Simulation summary

Within derived from HSE06, and from the study of self-trapping (r2SCAN+rVV10, with the carrier's self-interaction removed), with any spin-orbit correction, NaTeOF5 (space group P1) is found to have a calculated band gap (including any spin-orbit correction) minus the self-trapped hole level depth of 1.92 eV. orthorhombic NbBiO4 was studied in HSE, where its calculated E_g^dir equals 4.53 eV, its calculated band gap including spin-orbit coupling equals 4.17 eV, its mass density equals 7.24 g/cm^3 and its energy above the convex hull of competing phases equals -37 meV per atom. In the lab, it shows a band gap of 3.08 eV (powder, diffuse reflectance). In the lab, NbBiO4 (P-1) shows a band gap of 3.36 eV (powder, diffuse reflectance). In the lab, NbBiO4 (phase not stated) shows a density of 7.297 g/cm³ (from XRD lattice parameters). Within r²SCAN, Al2Ru3Ti (space group P-3m1) is found to have a mass density of 8.22 g/cm^3, an energy above the convex hull of competing phases of -8 meV per atom, a cohesive energy per atom of 5.93 eV per atom and an electronic density of states at the Fermi level N(E_F) of 0.55 per eV per atom. Within r²SCAN, Au8GeAs15 (space group P1) is found to have a V/N of 22.6 A^3/atom. TiW3C4 (space group R-3m) was studied in r²SCAN, where its bulk modulus B_0 equals 364 GPa. Within r²SCAN, PtMo2 (space group P2_1/m) is found to have a mass density of 13.89 g/cm^3, an energy above the convex hull of competing phases of 85 meV per atom, a cohesive energy per atom of 5.79 eV per atom and an electronic density of states at the Fermi level N(E_F) of 0.60 per eV per atom. SrMgSn2O6 (space group P42/nmc) was studied in HSE, where its calculated E_g^dir equals 3.94 eV. Within HSE06+D3, CuLi2Cs3Te3 (space group Pmmn) is found to have a net magnetization of 0.00 μB per atom.